When ZnHg$_{2}$Cd$_{2}$Te$_{5}$ (R3m, #160) is calculated with Stillinger-Weber (force field), the elastic tensor component C$_{44}$ is 14.63 GPa, the Poisson's ratio (Hill) is 0.328, the longitudinal wave velocity of the polycrystalline aggregate is 3.174 km s⁻¹, the polycrystalline transverse sound velocity is 1.606 km s⁻¹ and the Debye temperature from elastic constants is 167.7 K. We ran DFT (PBEsol) on Ca2MgTe3 (Cmcm) and found that its polycrystalline transverse sound velocity is 1.476 km s⁻¹ and its Debye temperature from elastic constants is 150.3 K. When MoPt2-type Pt$_{2}$V (-2.25% equibiaxial strain in (010)) is calculated with rev-vdW-DF2, the V/N is 14.2 Å3/atom. In the lab, unstrained Pt2V (Immm) shows a volume of 14.39 Å³/atom (diffraction). When Hg$_{2}$LiBSe$_{4}$ (I-4, #82) (+3% equibiaxial strain in (001)) is calculated with PBE0, the V/N is 23.4 Å3/atom. We ran LAK on MgSrBa (Imma, #74) and found that its electronic density of states near the Fermi level (within about 0.2 eV) is 1.253 states/eV per atom. When Ga$_{5}$AsSb$_{4}$ (Imm2, #44) is calculated with PET-OMAD-S+D3(BJ) (machine-learned potential), the V/N is 26.3 Å3/atom. We ran DFT (r2SCAN) on Ni$_{5}$Sc (F-43m, #216) (-0.8% equibiaxial strain in (111)) and found that its lowest Γ-point phonon frequency excluding acoustic modes (imaginary reported as negative) is 105.2 1/cm. We ran DFT (PBEsol) on Rh5Pb (P2/m) (remark: doubtful: it relaxed to a cell whose proportions differ from the given one's by over 8%) and found that its electronic density of states near the Fermi level (within about 0.4 eV) is 1.283 states/eV per atom and its highest Γ-point phonon frequency of the simulation cell is 225.3 1/cm. When In$_{3}$O$_{4}$I (P4/mmm, #123) (constrained to the Bi$_{3}$O$_{4}$I lattice) is calculated with DFT (r2SCAN), the electronic density of states near the Fermi level (within about 0.2 eV) is 0.113 states/eV per atom. We ran DFT (PBEsol) on Zr$_{2}$N$_{2}$Te (P6$_{3}$/mmc, #194) (pressurized to 5 GPa) and found that its V/N is 15.8 Å3/atom. When CdZn4S3Te2 (Imm2) is calculated with TASK, the CBM effective mass is 0.20 m0. We ran DFT (r2SCAN) on KIrSe2 (R3m) and found that its CBM effective mass is 0.36 m0.